Calculated properties

1. anti-CdI2-type Ag2O, with the lattice vectors of Ag2F: DFT-LDA mean nearest-neighbour (NN) spacing 2.327 Å, O-site bond length averaged over the 6 nearest neighbours 2.327 Å
2. A15 PtNb3 (Pm-3n), uniaxial ε_[110] = +2%, ε_⊥ = 0: PET-OMat-S (machine-learned potential) E(ε) − E(0) 6.508 meV/atom, longitudinal stress in uniaxial tension (+) or compression (−) 5.786 GPa
3. rhombohedral SnZnCl6 (R-3): DFT (PBE) softest optical mode frequency at q = 0 (negative if unstable) 48.25 cm-1, average high-frequency dielectric constant 4.299, long-wavelength index of refraction (isotropic average) 2.073
4. tetragonal In3Cd2RhCe (P-4m2): DFT (PBE) max. atomic spin moment m_s 0.662 μ_B
5. orthorhombic AlBN2 (Pmm2), external pressure of 2 GPa: r2SCAN+D3(BJ) cell volume per atom 11.0 Å³ per atom
6. tetragonal GeZrO4 (P-4m2): DFT (PBE) cell volume per atom 11.0 Å³ per atom; vs expt.: GeZrO4 (I41/a): volume = 10.41 Å³/atom (diffraction)
7. orthorhombic Mn3O4 (Fdd2), -2.4% [001] uniaxial strain: PBE+U max. atomic spin moment m_s 4.522 μ_B; vs expt.: unstrained Mn3O4 (hausmannite, I41/amd): ordered moment = 3.25 μB (for Mn, 4.7 K, octahedral B' site)
8. orthorhombic In4N3Sb (Pmm2): r2SCAN+D3(BJ) (remark: doubtful: it includes the strain energy of another functional's geometry) formation energy from the elements 0.04 eV atom⁻¹
9. TaVO5 (Pmn21): DFT (PBEsol) cell volume per atom 12.9 Å³ per atom; vs expt.: TaVO5 (Pnma): volume = 16.19 Å³/atom (diffraction)
10. YSc2InN4 (I-4m2), -2% uniaxial strain along [001]: DFT (PBEsol) (remark: doubtful) static dielectric constant ε_0 85.7
11. hexagonal CdAg3 (P63/mmc), +0.75% [0001] uniaxial strain: MACE-MPA-0 (machine-learned potential) cell volume per atom 18.8 Å³ per atom
12. orthorhombic GaIn2N2As (Imm2): PET-OMAD-S (machine-learned potential) B_0 101 GPa
13. tetragonal Ni2Pt (I4/mmm): MEAM (force field) (remark: doubtful: it relaxed to a cell whose proportions differ from the given one's by over 8%) cell volume per atom 12.5 Å³ per atom
14. monoclinic Sn3Ge5 (Pm): r2SCAN meta-GGA formation energy from the elements 0.06 eV atom⁻¹
15. 3R-TaS2 (R3m): DFT-LDA D(E) averaged from about 0.2 eV below to about 0.2 eV above E_F 0.728 states/eV per atom, average band velocity magnitude at E_F 2.873 10⁵ m/s
16. cubic AlCo (P213), +1% [001] uniaxial strain: DFT (PBEsol) D(E) averaged from about 0.2 eV below to about 0.2 eV above E_F 0.784 states/eV per atom, E(ε) − E(0) 0.916 meV/atom, longitudinal stress in uniaxial tension (+) or compression (−) 2.528 GPa